Calculations on the (110) surface of chalcopyrite CuGaSe2 [I-42d] (5.9 Å film) with PBE yield a VBM depth below vacuum of 5.28 eV. Calculations on SnPbTe2 [P4/mmm] with r2SCAN+rVV10 yield a compression modulus of 46 GPa. Calculations on TiLaO₃ [R3̄c] with PBEsol yield a V/N of 12.0 Å³/atom. Experiment gives TiLaO3 (Pm-3m) a volume of 12.05 Å³/atom (diffraction). Calculations on a two-dimensional crystal of Sn₅GeS₃Se₃ with PBEsol (remark: doubtful) yield an electron affinity of 3.43 eV.